Calculated properties

* ZrHfSe₂Te₂ (#164), -0.5% biaxial strain in the (0001) plane: vdW-DF3-opt1 density of states within about 0.2 eV of the Fermi energy 0.267 states/eV per atom, strain energy per atom 0.525 meV/atom, mean biaxial stress (tension positive) -0.513 GPa
* Ag₃CuNi (#8), at 16 GPa: DFT (r2SCAN) density of states within about 0.2 eV of the Fermi energy 0.371 states/eV per atom
* BaAlCu2 (R3m): WC density of states within about 0.2 eV of the Fermi energy 0.718 states/eV per atom, ⟨vF⟩ 4.500 10⁵ m/s
* GaIn₃Se₃S (#160), +3% shear strain between [1-100] and [0001]: PBE0 calculated smallest valence-to-conduction band gap at the same k-point 1.871 eV
* CuAu-ordered InAgSe₂: DFT (PBEsol) (remark: without LO-TO splitting) highest optical phonon frequency at Γ 204 cm⁻¹; vs lab value: InAgSe2 (I-42d): highest zone-centre phonon = 219 cm⁻¹ (single crystal, polarised far-infrared reflectivity at room temperature)
* In₄PtIrSr₂ (#38): vdW-DF2 calculated VBM–CBM gap 0.00 eV
* MoTa₄ (#166): HISS density of states within about 0.2 eV of the Fermi energy 0.776 states/eV per atom, shear modulus (VRH average) 85.11 GPa, Young's modulus (Voigt–Reuss–Hill average) 226.5 GPa, elastic stiffness c11 320.9 GPa, elastic stiffness c12 176.8 GPa, elastic stiffness c13 156.2 GPa
* Sr2Al3Ga5S14 (P1): DFT (r2SCAN) highest Γ-point phonon frequency of the simulation cell 509.2 cm⁻¹, mixing energy relative to SrGa₄S₇ and SrAl₄S₇ in the C2/c structure 0.682 meV/atom
* rock-salt ZrN (Fm-3m): DFT (LDA) density of states within about 0.2 eV of the Fermi energy 0.322 states/eV per atom, ⟨vF⟩ 10.45 10⁵ m/s, directionally averaged bare plasma frequency 8.989 eV, mean ρ0 × λ over crystal directions 6.548 10⁻¹⁶ Ω m²; vs lab value: ZrN (Fm-3m): plasma energy = 8.08 eV (film, Drude-Lorentz fit to a published dielectric function)
* TiSi₃O₈ (#81): DFT (r2SCAN) calculated smallest valence-to-conduction band gap at the same k-point 4.955 eV
* AuPd₃ (#139), -0.75% biaxial strain in the (100) plane: hybrid DFT (HSE06) atomic volume 15.6 Å^3/atom
* MgGeO₃ (#12): DFT (PBEsol) hole effective mass (harmonic mean over directions) 2.878 m0, shear modulus (VRH average) 71.07 GPa, Young's modulus (Voigt–Reuss–Hill average) 179.8 GPa, Poisson's ratio (Hill) 0.265, longitudinal sound velocity vl (polycrystalline) 7.086 km/s; vs lab value: MgGeO3 (ilmenite structure, R-3): longitudinal speed of sound = 7.97 km/s (polycrystal)
* Cd₂Ca₃Sb₄ (#12): DFT (r2SCAN) formation energy -0.80 eV atom⁻¹
* SnPb₂I₆ (#12): r²SCAN+rVV10 hole effective mass (harmonic mean over directions) 1.402 m0
* Cd₂ZnC₃N₆ (#12), +2% biaxial strain in the (010) plane, other dimensions held: optPBE-vdW strain energy per atom 7.685 meV/atom, mean biaxial stress (tension positive) 4.764 GPa
* YMoN3 (Ama2), -0.75% biaxial strain in the (010) plane: DFT (r2SCAN) frequency of the lowest Γ-point optical mode (negative values denote imaginary frequencies) 84.62 cm⁻¹, average ε∞ 7.598, direction-averaged n(0) 2.756